First-principles data

compound  symmetry  functional  result  measured
elpasolite (K$_2$NaAlF$_6$)  -  HSE06, on the structure from r2SCAN+rVV10  ion-clamped dielectric constant from the HSE06 hybrid functional 1.92  -
trigonal Cs$_3$Sb$_2$Cl$_9$  #164  r2SCAN+rVV10  volume per atom 32 Å³ per atom  Cs3Sb2Cl9 (P321): volume = 33.68 Å³/atom (diffraction)
ScAl$_2$B$_6$  #191  DFT (PBEsol)  magnetic moment per atom 0.0 Bohr magnetons per atom  -
CsAu$_3$S$_2$  #164  an independent-particle absorption spectrum (r2SCAN, shifted to HSE06's gap)  IPA optical dielectric constant 5.37; Abbe's number 9.9; spread in the absorption edge across light polarizations 0.08 eV; calculated absorption onset relative to the band gap 0.19 eV  -